{"compound": "Ga₄Al₂Sb₃As₃", "space_group": "Cm", "method": "DFT (PBEsol)", "volume [A^3/atom]": 25.9}
{"compound": "intermetallic Ni₃Sn₄", "space_group": "C2/m", "method": "SevenNet-0 (machine-learned potential)", "volume [A^3/atom]": 18.3, "observed": "volume = 17.86 Å³/atom (diffraction)"}
{"compound": "cubic PTO", "method": "DFT (PBEsol)", "volume [A^3/atom]": 12.1, "observed": "PbTiO3 (P4mm): volume = 12.62 Å³/atom (298 K, diffraction)"}
{"compound": "Cd3ZnTe2S2", "space_group": "Cmm2", "method": "PET-MAD-S 1.6+D3(BJ) (machine-learned potential)", "volume [A^3/atom]": 27.8}
{"compound": "magnesium cadmium oxide (MgCd₅O₆)", "space_group": "Cm", "method": "SevenNet-0 (machine-learned potential)", "volume [A^3/atom]": 16.2}
{"compound": "niobium vanadium nitride (Nb₃V₂N₅)", "space_group": "Amm2", "method": "DFT (PBEsol)", "volume [A^3/atom]": 9.8}
{"compound": "germanium", "space_group": "Cmcm", "method": "DFT (PBE)", "volume [A^3/atom]": 26.1, "observed": "Ge (Fd-3m): volume = 22.63 Å³/atom (diffraction)"}
{"compound": "tantalum vanadium nitride (TaVN₂)", "space_group": "P-6m2", "method": "DFT (PBE)", "volume [A^3/atom]": 9.9}
{"compound": "hafnium vanadium nitride (Hf₃VN₄)", "space_group": "C2/m", "method": "MACE-MPA-0 (machine-learned potential)", "volume [A^3/atom]": 11.0}
{"compound": "tungsten titanium oxide (WTiO₄)", "space_group": "P2₁/c", "method": "PET-OMat-S (machine-learned potential)", "volume [A^3/atom]": 11.6}
{"compound": "Zn₃Sb₂P₄", "space_group": "P-43m", "method": "r2SCAN meta-GGA", "volume [A^3/atom]": 23.6}
{"compound": "AuAsP₂Se₇", "space_group": "C2", "method": "PET-OMat-S+D3(BJ) (machine-learned potential)", "volume [A^3/atom]": 26.3}
{"compound": "Ga₇As₃PSb₃", "space_group": "P1", "method": "DFT (PBEsol)", "volume [A^3/atom]": 25.1}
{"compound": "Cs₃RbWSeO₆", "space_group": "P3", "method": "DFT-LDA", "volume [A^3/atom]": 23.3}
{"compound": "Y3InAlN5", "space_group": "Imm2", "method": "r2SCAN meta-GGA", "volume [A^3/atom]": 13.2}
{"compound": "europium zinc phosphide (EuZn₂P₂)", "space_group": "P-3m1", "method": "DFT (PBEsol)", "volume [A^3/atom]": 18.8}
{"compound": "Sc₄O₃Se₂S", "space_group": "C2", "method": "DFT (PBE)", "volume [A^3/atom]": 17.0}
{"compound": "manganese bismuth telluride (MnBi₂Te₄)", "space_group": "R-3m", "method": "PET-OMat-S+D3(BJ) (machine-learned potential)", "volume [A^3/atom]": 30.7, "observed": "volume = 31.69 Å³/atom (diffraction)"}
{"compound": "intermetallic RbGa₃", "space_group": "I-4m2", "method": "PET-OMat-S (machine-learned potential)", "volume [A^3/atom]": 26.0}
{"compound": "TaNbC2", "space_group": "P-6m2", "method": "MACE-MPA-0 (machine-learned potential)", "volume [A^3/atom]": 13.1}
{"compound": "ordered Sn₀.₅Ge₀.₅Te₀.₅Se₀.₅", "space_group": "P1", "method": "PET-OMat-S (machine-learned potential)", "volume [A^3/atom]": 29.3}
{"compound": "ordered W₀.₅Mo₀.₅Te₂", "space_group": "Pmn2₁", "method": "PBE+D3(BJ)", "volume [A^3/atom]": 24.3}
{"compound": "YGe₂TaO₈", "space_group": "I-4", "method": "SevenNet-0 (machine-learned potential)", "volume [A^3/atom]": 10.9}
{"compound": "ordered LiScTe₀.₅Se₁.₅", "space_group": "R3m", "method": "DFT (PBEsol)", "volume [A^3/atom]": 27.2}